Calculated properties

r2SCAN+D4 predicts that PBr2Cl [P212121] has a volume per atom of 31.2 Å³ per atom. As measured, MoC (phase not stated) has a formation enthalpy of -2 kcal/mol, or -0.0434 eV/atom (298 K). DFT-r2SCAN predicts that eta-MoC [P63/mmc] has an enthalpy of formation of 0.10 eV/atom. DFT-HSE06 gives RbBF4 [#121] a theoretical smallest valence-to-conduction band separation at the same k-point of 9.86 eV. DFT-PBE gives Cs4RbMnS4 [#23] a maximum local magnetic moment of 3.28 μ_B, a magnetic polarization J of 0.00 T and a FM stabilisation energy against the most favourable competing order of -2.7 meV per magnetic atom. Measurements on Co2(AsO4)Cl (P21/m) find a volume of 13.98 Å³/atom (diffraction). r2SCAN+U gives Co2(AsO4)Cl [#11] a volume per atom of 14.1 Å³ per atom. DFT-r2SCAN gives AgBiF9 [#1] a ρ_calc of 5.11 g cm⁻³, an E_hull (compound itself excluded from the hull) of 69 meV/atom and a crystal binding energy relative to isolated atoms of 2.60 eV/atom. DFT-r2SCAN gives NpZrB4 [#191] a volume per atom of 11.0 Å³ per atom. DFT-r2SCAN gives Ce2N2Se [#164] a volume per atom of 18.7 Å³ per atom. r2SCAN+U predicts that Ac2MnPdO6 [Fm-3m] has an E_hull (compound itself excluded from the hull) of 40 meV/atom. rev-vdW-DF2 predicts that ZrBr [R-3m] has an enthalpy of formation of -1.04 eV/atom. r2SCAN+D4 predicts that HgSi2H6 [#14] has a total magnetic moment per atom of 0.00 Bohr magnetons per atom. In the lab, RbClO4 (Pnma) shows a density of 3.01 g/cm³. rev-vdW-DF2 predicts that RbClO4 [#121] has a ρ_calc of 2.66 g cm⁻³.